Computed values

compound  space group  experiment  functional  remark  E_form [eV/atom]
AlCu6Mo  #123  -  PET-OMat-S (machine-learned potential)  -  0.10
Ga5RuY  #123  -  DFT-PBEsol  -  -0.51
Cs3NbSe3Te  #160  -  DFT-HSE06  -  -1.20
CaLaMg2  #225  -  vdW-DF-cx  doubtful: it includes the strain energy of another functional's geometry  -0.10
BP  #194  BP (F-43m): formation enthalpy = -115.5 kJ/mol (298 K, fluorine combustion calorimetry)  PET-OMAD-S (machine-learned potential)  -  0.70
KO2Rb5Te  #123  -  DFT-r2SCAN  -  -1.09
AlAuSe2  #122  -  DFT-PBEsol  -  -0.44
CaClNSr  #166  -  DFT (LDA)  doubtful: it includes the strain energy of another functional's geometry  -1.78
Cs3ClBr2  P-3m1  -  DFT-HSE06  -  -2.00
VTa4NbC6  P-3m1  -  DFT (LDA)  doubtful: it includes the strain energy of another functional's geometry  -0.63
PtSeTe  #31  -  DFT-PBEsol  -  -0.24
CdSe3TeZn3  #160  -  r2SCAN+D3(BJ)-ATM  doubtful: it includes the strain energy of another functional's geometry  -0.72